Calculated properties

Mn3Ru [P4/mmm] was studied in r2SCAN, where its D<sub>calc</sub> equals 7.95 g/cm^3, its E<sub>compound</sub> − E<sub>competing</sub> phases equals -90 meV atom⁻¹, its atomization energy per atom equals 4.15 eV per atom and its DOS at the Fermi level equals 0.46 per eV per atom.
orthorhombic Ca<sub>2</sub>O<sub>5</sub>Tl<sub>2</sub> [Cmc2<sub>1</sub>, #36] was studied in r2SCAN, where its formation energy per atom equals -1.89 eV per atom.
Within r2SCAN+rVV10, MnZr3N5 [P2/m] is found to have a D<sub>calc</sub> of 5.52 g/cm^3, an E<sub>compound</sub> − E<sub>competing</sub> phases of 57 meV atom⁻¹ and an atomization energy per atom of 6.59 eV per atom.
Within PBEsol, harmonic, GaSe [Pbca] is found to have a lowest Γ-point optical phonon frequency (PBEsol, negative if imaginary) of 54 cm-1, a highest Γ-point phonon frequency without LO-TO splitting (PBEsol) of 287 cm-1, a PBEsol-calculated frequency of the lowest-lying cell-doubling phonon (negative for an unstable mode) of 36 cm-1, a PBEsol frequency of the most unstable phonon mode (negative, or 0 if no mode is unstable) of 0 cm-1, a maximum phonon frequency (PBEsol) of 287 cm-1 and an average phonon wavenumber in GGA-PBEsol of 153 cm-1. Experiment gives GaSe (ε, P-6m2) a highest zone-centre phonon of 308 cm⁻¹ (298 K, A1' mode, Raman).
monoclinic Ga<sub>5</sub>Ge<sub>7</sub>H<sub>41</sub>K<sub>12</sub> [Pm, #6] was studied in r2SCAN, where its D<sub>calc</sub> equals 2.20 g/cm^3, its E<sub>compound</sub> − E<sub>competing</sub> phases equals 1 meV atom⁻¹ and its atomization energy per atom equals 2.48 eV per atom.
Within r2SCAN+rVV10, cubic ReSTe [F-43m, #216] is found to have a D<sub>calc</sub> of 8.98 g/cm^3, an E<sub>compound</sub> − E<sub>competing</sub> phases of -30 meV atom⁻¹ and an atomization energy per atom of 4.97 eV per atom.
Within r2SCAN, triclinic MoN<sub>5</sub>Ta<sub>2</sub> [P-1, #2] is found to have a D<sub>calc</sub> of 8.87 g/cm^3, an E<sub>compound</sub> − E<sub>competing</sub> phases of 79 meV atom⁻¹, an atomization energy per atom of 6.62 eV per atom and a DOS at the Fermi level of 0.03 per eV per atom.
monoclinic Cu<sub>2</sub>O(SO<sub>4</sub>) (copper oxysulfate) [C2/c, #15] was studied in HSE06, where its net magnetic moment μ equals 0.00 μ_B/atom. Measurements on CuS0.5O2.5 (alloy, C2/m) find a saturation moment per atom of 0.0575 μB (along b, 1.5 K, neutron diffraction).
Within r2SCAN+rVV10, tetragonal As<sub>2</sub>SeSn<sub>4</sub> [I4/mmm, #139] is found to have a mean atomic volume of 26.6 Å^3/atom.
Within r2SCAN+rVV10, Y2ZnAs2Se [P63mc] is found to have a D<sub>calc</sub> of 5.45 g/cm^3, an E<sub>compound</sub> − E<sub>competing</sub> phases of 20 meV atom⁻¹ and an atomization energy per atom of 4.68 eV per atom.
Mn2NbAl [Fm-3m] (double counting: fixed, bands: pbesol, kelvin: 600) was studied in PBEsol+DMFT at 600 K with a fixed double counting, where its magnetic-ion character at the poorer band edge in DMFT, set to 0 if gapless or if a wide band determines the gap equals 0.00 %.
orthorhombic OSe<sub>4</sub>SnSr<sub>3</sub> [Immm, #71] was studied in r2SCAN, where its net magnetic moment μ equals 0.00 μ_B/atom.